Computed values

- LiCu3O2 in R-3m: GGA-PBEsol C13 83.75 GPa, C33 112.8 GPa, C44 9.53 GPa, ν (Hill average) 0.456, vL (polycrystal) 4.586 km/s, S-wave velocity of the polycrystalline material 1.299 km/s
- In2Au3Sb5 in R3m: GGA-PBEsol mean density of states in a window of roughly ±0.2 eV centred on EF 0.590 states/eV per atom
- Zr2CSe MAX phase: r²SCAN D_calc 6.873 g cm⁻³, ⟨dNN⟩ 2.456 Å, a-axis lattice constant 3.482 Å, c-axis length 12.59 Å, mean bond length between the Se site and its 6 nearest neighbours 2.797 Å [measured: a = 3.46, c = 12.514 Å (303 K, powder X-ray diffraction)]
- HfTi3N4 in C2/m: r²SCAN mean density of states in a window of roughly ±0.2 eV centred on EF 0.409 states/eV per atom